First-principles data

| Formula | Space group | Case | experiment | Theory | Bulk modulus [GPa] |
|---|---|---|---|---|---|
| rock-salt lithium chloride | - | - | bulk modulus = 29.8 GPa (rocksalt, 298 K, isothermal, from compiled compressibilities) | PBEsol | 35 |
| BeHgS2 | P3m1 | - | - | PET-MAD-S 1.6 (machine-learned potential) | 68 |
| Ca3SbCl3 | Pm-3m | - | - | LDA | 39 |
| cadmium thiogallate (CdGa2S4) | - | pressure: 3 GPa | - | PBEsol | 54 |
| trigonal BeZnS2 | P3m1 | - | - | PBE | 79 |
| beta-SrBr2 | Fm-3m | - | - | PBEsol | 32 |
| orthorhombic SiSn | Imm2 | - | - | PBEsol | 56 |
| hexagonal lanthanum oxysulfide | - | - | - | PBEsol | 108 |
| cubic TiCoBi | F-43m | - | - | LDA | 148 |
| defect chalcopyrite mercury gallium selenide | I-4 | - | bulk modulus = 39 GPa (powder, high-pressure XRD to 13.2 GPa in methanol-ethanol) | PET-OMAD-S (machine-learned potential) | 35 |
| AlH3 | R-3c | - | bulk modulus = 47.9 GPa (298 K, DAC XRD compression) | PBEsol | 37 |
| ZrVC | R3m | - | - | SevenNet-l3i5 (machine-learned potential) | 151 |